Al₂Cu in P3̄m1, No. 164, +2% biaxial strain in the (0001) plane by PBEsol -> atomic volume 14.8 Å^3/atom; vs experimental value: unstrained Al2Cu (I4/mcm): volume 14.96 Å³/atom (diffraction)
CdZn2P2 in P-42m, at 15 GPa by PET-OMat-S (machine-learned potential) -> atomic volume 17.5 Å^3/atom
BiPN₂Cl₄ in Cm, No. 8 by PET-OMat-S+D3(BJ) (machine-learned potential) -> atomic volume 25.4 Å^3/atom
V₆SnSb in Pm3̄, No. 200, +1% biaxial strain in the (110) plane by PET-OMat-S (machine-learned potential) -> atomic volume 15.3 Å^3/atom
rock-salt LaAs in Fm-3m by PET-MAD-S 1.6 (machine-learned potential) -> atomic volume 29.1 Å^3/atom; vs experimental value: volume 29.09 Å³/atom (diffraction)
β-gallium nitride by LDA -> atomic volume 11.2 Å^3/atom; vs experimental value: GaN (P63mc): volume 11.52 Å³/atom (diffraction)
cobalt(II) selenide in P6₃/mmc, No. 194 by PBE -> atomic volume 14.6 Å^3/atom; vs experimental value: volume 15.12 Å³/atom (diffraction)
Li6Pb5Al in P3m1 by PBE -> atomic volume 22.5 Å^3/atom
Fe14CoNi in Cmmm, -1.5% biaxial strain in the (001) plane by EAM (force field) -> atomic volume 11.4 Å^3/atom
B20 RuGe in P2₁3, No. 198 by PBE -> atomic volume 14.6 Å^3/atom
Fe₄Co₅Pt in Cmmm, No. 65, +0.5% uniaxial strain along [001] by PET-OMat-S (machine-learned potential) -> atomic volume 12.0 Å^3/atom
Li₂AgP in P6₃/mmc, No. 194, at 4.5 GPa by MACE-MPA-0 (machine-learned potential) -> atomic volume 14.7 Å^3/atom
Ge3Bi2Te6 in R3m, +1% biaxial strain in the (0001) plane by rev-vdW-DF2 -> atomic volume 31.0 Å^3/atom; vs experimental value: unstrained Ge3Bi2Te6 (R3m): volume 28.37 Å³/atom (diffraction)
HfWN₂ in P6̄m2, No. 187 by vdW-DF-cx -> atomic volume 10.8 Å^3/atom
Ni2TiO4 in Fd-3m, at 10 GPa by MACE-MPA-0 (machine-learned potential) -> atomic volume 10.2 Å^3/atom
SiGeO4 in I41md, +2% uniaxial strain along [001] by PET-MAD-S 1.6 (machine-learned potential) -> atomic volume 8.6 Å^3/atom